Crystal & Symmetry & System & Functional & Remark & Highest phonon wavenumber at q = 0 (without LO–TO splitting) [1/cm] & expt. \\
\hline
SrMgCu2Zn2 & P-3m1 & - & DFT-HSE06 & without LO-TO splitting & 238 & - \\
CaIrSn & P4/nmm & (001) in-plane biaxial strain of +3%, no out-of-plane cell relaxation & PET-OMat-S (machine-learned potential) & without LO-TO splitting & 185 & - \\
BaAlGaB$_{2}$O$_{7}$ & R3 & under uniaxial strain of +2.4% in the [11$\bar{2}$0] direction, other dimensions fixed & DFT-PBEsol & without LO-TO splitting & 1263 & - \\
AgBO2 & Cc & - & DFT-PBEsol & without LO-TO splitting & 1364 & - \\
CaZn$_{4}$S$_{5}$ & I$\bar{4}$m2 & lattice fixed to that of CaZn$_{4}$Se$_{5}$ & DFT-PBEsol & without LO-TO splitting & 304 & - \\
InAl$_{3}$N$_{2}$As$_{2}$ & Cm & - & DFT-PBEsol & without LO-TO splitting & 552 & - \\
NbWS4 & P2/m & - & GFN1-xTB (tight binding) & without LO-TO splitting & 398 & - \\
K$_{2}$ThSnS$_{4}$ & P2/m & lattice fixed to that of Rb$_{2}$ThSnS$_{4}$ & DFT-PBEsol & without LO-TO splitting & 278 & - \\
Mg2Cd3SSe4 & Imm2 & - & DFT-r2SCAN & without LO-TO splitting & 307 & - \\
Ba$_{3}$NiO$_{4}$ & R$\bar{3}$c & under uniaxial strain of +2.4% in the [11$\bar{2}$0] direction, other dimensions fixed & DFT-r2SCAN & without LO-TO splitting & 590 & - \\
TaNiCu$_{4}$ & F$\bar{4}$3m & - & DFT-HSE06 & without LO-TO splitting & 398 & - \\
LaAu2Si2 & I4/mmm & - & DFT-r2SCAN & without LO-TO splitting & 416 & - \\
Rb$_{2}$K$_{2}$Sr$_{3}$CaAs$_{4}$ & Fmm2 & - & DFT-PBEsol & without LO-TO splitting & 204 & - \\
Zr4CN3 & R-3m & +3% shear strain between [0001] and [1-100] & DFT-r2SCAN & without LO-TO splitting & 606 & - \\
SrPdCuGe2 & No. 119 & at 16 GPa & PET-OMAD-S (machine-learned potential) & without LO-TO splitting & 280 & - \\
Ag$_{2}$HgPbS$_{2}$Te$_{2}$ & Fmm2 & - & DFT-PBEsol & without LO-TO splitting & 253 & - \\
Be2Cd3Se5 & R3m & - & DFT-r2SCAN & without LO-TO splitting & 550 & - \\
IrSiGe & Pmn2$_{1}$ & - & DFT-HSE06 & without LO-TO splitting & 456 & - \\
Cs$_{2}$RbIrCl$_{6}$ & Fm$\bar{3}$m & - & MACE-MPA-0 (machine-learned potential) & without LO-TO splitting & 315 & - \\
LiCu2Si & Fm-3m & at 5 GPa & DFT (LDA) & without LO-TO splitting & 481 & - \\
ordered SnS$_{0.5}$Se$_{1.5}$ & C2 & - & DFT (LDA) & doubtful: it relaxed to a cell whose proportions differ from the given one's by over 8%; without LO-TO splitting & 317 & - \\
TaPd$_{2}$Ni & P4/mmm & (001) in-plane biaxial strain of -3.6%, no out-of-plane cell relaxation & EAM (force field) & doubtful: it relaxed to a cell whose proportions differ from the given one's by over 8%; without LO-TO splitting & 278 & - \\
Rh$_{5}$Zn & P4/mmm & biaxially strained by +2.4% in the (001) plane & SevenNet-0 (machine-learned potential) & without LO-TO splitting & 194 & - \\
RbCuS & I4/mmm & I$\bar{4}$m2 starting geometry & DFT-r2SCAN & without LO-TO splitting & 414 & - \\
KRbHgTe & F-43m & - & SevenNet-0+D3(BJ) (machine-learned potential) & without LO-TO splitting & 97 & - \\
CrC$_{2}$ & P6/mmm & - & MACE-MPA-0 (machine-learned potential) & not the ground state; without LO-TO splitting & 1075 & - \\
Ru$_{3}$Pt & Pm$\bar{3}$m & - & DFT-PBEsol & without LO-TO splitting & 193 & - \\
B1 CdO & - & (110) in-plane biaxial strain of -2.25%, no out-of-plane cell relaxation & rev-vdW-DF2 & without LO-TO splitting & 316 & unstrained CdO (rocksalt, Fm-3m): highest zone-centre phonon = 262 cm⁻¹ (infrared measurements) \\
Sn$_{2}$Ge$_{3}$S$_{2}$Se$_{3}$ & R3m & - & MACE-MPA-0 (machine-learned potential) & without LO-TO splitting & 239 & - \\
Na$_{2}$AgPO$_{4}$ & I$\bar{4}$2m & - & DFT-PBEsol & without LO-TO splitting & 967 & - \\
RbSnH & P2$_{1}$/m & lattice fixed to that of KSnH & DFT-HSE06 & without LO-TO splitting & 1567 & - \\
Hg2OS & Cm & on the lattice of Cd2OS & DFT-r2SCAN & without LO-TO splitting & 456 & - \\